Simulation summary

r2SCAN gives tetragonal Ta<sub>5</sub>VCr<sub>2</sub> [I4/mmm, tetragonal] a cell parameter a of 4.427 angstrom, a c lattice constant of 12.92 angstrom, a density of 13.90 g/cc, a mean distance to the closest neighbouring atom of 2.709 angstrom, a d<sub>min</sub>(Ta–first shell) of 2.678 angstrom and a longest Ta–neighbour distance in the first coordination sphere of 3.435 angstrom. HSE06+D3 predicts that trigonal dibismuth tritelluride (Bi<sub>2</sub>Te<sub>3</sub>) [P-3m1, trigonal] has a cell parameter a of 4.364 angstrom, a c lattice constant of 10.80 angstrom, a density of 7.464 g/cc, a mean distance to the closest neighbouring atom of 3.082 angstrom, a d<sub>min</sub>(Te–first shell) of 3.042 angstrom and a longest Te–neighbour distance in the first coordination sphere of 3.243 angstrom. As measured, Bi2Te3 (tellurobismuthite, R-3m) has a density of 7.74 g/cm³. r2SCAN predicts that trigonal SrScAg<sub>2</sub>Ga<sub>2</sub> [P-3m1, trigonal] (under uniaxial strain of +1.5% in the [0001] direction) has a cell parameter a of 4.536 angstrom, a c lattice constant of 7.548 angstrom, a density of 6.022 g/cc, a mean distance to the closest neighbouring atom of 2.828 angstrom, a d<sub>min</sub>(Sr–first shell) of 3.514 angstrom and a longest Sr–neighbour distance in the first coordination sphere of 3.774 angstrom. HSE06 predicts that orthorhombic sodium tetraselenophosphate (Na<sub>3</sub>PSe<sub>4</sub>) [Pmn2<sub>1</sub>, orthorhombic] has a cell parameter a of 8.870 angstrom, a cell parameter along the b axis of 7.637 angstrom, a c lattice constant of 7.122 angstrom, a density of 2.863 g/cc and a mean distance to the closest neighbouring atom of 2.441 angstrom. r2SCAN predicts that tetragonal ordered ScTe<sub>0.5</sub>Se<sub>0.5</sub> [P4/mmm, tetragonal] has a cell parameter a of 4.032 angstrom, a c lattice constant of 5.701 angstrom, a density of 5.313 g/cc and a mean distance to the closest neighbouring atom of 2.850 angstrom. r2SCAN+D3(BJ) predicts that monoclinic C<sub>2</sub>H<sub>5</sub>N<sub>3</sub>O<sub>3</sub> [Cc, monoclinic] (under 1 GPa) has a cell parameter a of 9.346 angstrom, a cell parameter along the b axis of 3.451 angstrom, a c lattice constant of 12.54 angstrom, a density of 1.967 g/cc, a mean distance to the closest neighbouring atom of 1.087 angstrom and a d<sub>min</sub>(O–first shell) of 1.021 angstrom. Experiment gives C2H5N3O3 (Cc) a = 9.397, b = 3.673, c = 12.751 Å (single crystal, 77 K, single-crystal X-ray diffraction, on the paper's own axes). PBEsol gives orthorhombic chromium diantimonide (CrSb<sub>2</sub>) [Pnn2, orthorhombic] (under uniaxial strain of -1% in the [100] direction) a cell parameter a of 5.887 angstrom, a cell parameter along the b axis of 6.825 angstrom, a c lattice constant of 3.263 angstrom, a density of 7.486 g/cc, a mean distance to the closest neighbouring atom of 2.647 angstrom and a d<sub>min</sub>(Cr–first shell) of 2.647 angstrom. Experimentally, unstrained CrSb2 (loellingite, Pnnm) has a density of 7.24 g/cm³. PBEsol gives orthorhombic Bi<sub>3</sub>NbO<sub>7</sub> [C222<sub>1</sub>, orthorhombic] a cell parameter a of 7.854 angstrom, a cell parameter along the b axis of 10.85 angstrom, a c lattice constant of 7.584 angstrom, a density of 8.548 g/cc and a mean distance to the closest neighbouring atom of 2.125 angstrom. PBEsol gives triclinic Ag<sub>4</sub>TeSe<sub>2</sub> [P1, triclinic] a cell parameter a of 5.942 angstrom, a cell parameter along the b axis of 6.651 angstrom, a c lattice constant of 8.784 angstrom, a density of 7.663 g/cc, a mean distance to the closest neighbouring atom of 2.586 angstrom and a d<sub>min</sub>(Te–first shell) of 2.668 angstrom. HSE06+D3 gives C7H6N2 [P21] a cell parameter a of 7.505 angstrom, a cell parameter along the b axis of 5.726 angstrom, a c lattice constant of 7.655 angstrom, a density of 1.371 g/cc, a mean distance to the closest neighbouring atom of 1.130 angstrom and a cell angle beta (conventional cell) of 119.5 °. r2SCAN+D3(BJ) predicts that C6H4ClN3 [P-1] (at 1.5 GPa) has a cell parameter a of 6.188 angstrom, a cell parameter along the b axis of 6.730 angstrom, a c lattice constant of 7.770 angstrom, a density of 1.899 g/cc, a mean distance to the closest neighbouring atom of 1.218 angstrom and a d<sub>min</sub>(N–first shell) of 1.313 angstrom. As measured, C6H4ClN3 (P-1) has a = 6.376, b = 7.08, c = 7.992 Å (single crystal, 100 K, single-crystal diffraction, on the paper's own axes). r2SCAN predicts that trigonal ordered Sn<sub>0.5</sub>Ge<sub>0.5</sub>Pb<sub>2</sub> [P-3m1, trigonal] has a cell parameter a of 4.675 angstrom, a c lattice constant of 23.65 angstrom, a density of 7.567 g/cc, a mean distance to the closest neighbouring atom of 2.859 angstrom, a d<sub>min</sub>(Pb–first shell) of 2.753 angstrom and a longest Pb–neighbour distance in the first coordination sphere of 2.980 angstrom.